Simulation summary

formula; symmetry; functional; result; observed
YbLu2Te4; C2/m; r²SCAN+rVV10; atomic volume 32.9 Å³/atom; -
Ge5As4Te5; R3m; r²SCAN+D4; ΔHf 0.01 eV/atom; -
Sc2ZrAg; P4/mmm; r²SCAN; magnetic moment 0.00 μB/atom; -
Li5Al3Mo2O10; C2/m; r²SCAN+U; magnetic moment 0.00 μB/atom; -
La2MoO6; I-42m; r²SCAN+D4; atomic volume 16.4 Å³/atom; volume 14.85 Å³/atom (diffraction)
lithium metaaluminate; P6_3/mmc; r²SCAN; ΔHf -2.92 eV/atom; LiAlO2 (P41212): formation enthalpy -1190 kJ/mol (298 K, Kubaschewski's thermochemical tables)
CaZnF4; I4_1/a; r²SCAN; "density 3.97 g/cc; energy relative to competing phases 13 meV atom⁻¹; cohesion energy 4.58 eV/atom"; -
magnesium diarsenate; Cm; r²SCAN+rVV10; "density 3.92 g/cc; energy relative to competing phases 169 meV atom⁻¹; cohesion energy 4.63 eV/atom"; Mg2As2O7 (thortveitite type, C2/m): density 4.004 g/cm³ (X-ray density)
Au3Tl2Te2; Pmmn; r²SCAN+rVV10; "density 10.81 g/cc; cohesion energy 3.17 eV/atom; total density of states (TDOS) at EF 0.236 per eV per atom"; -
Eu3BeON2; P4/mmm; r²SCAN; ΔHf -1.66 eV/atom; -
Ag2GaBS4; I-4; an optimally tuned hybrid (PBE-based); "tuned short-range Hartree–Fock exchange fraction 27.4 %; WF spread Ω for the orbital used to tune the hybrid 2.07 Å²"; -
TlY2F7; Cmmm; DD-r²SCANH with spin-orbit coupling; calculated VBM–CBM gap 8.46 eV; -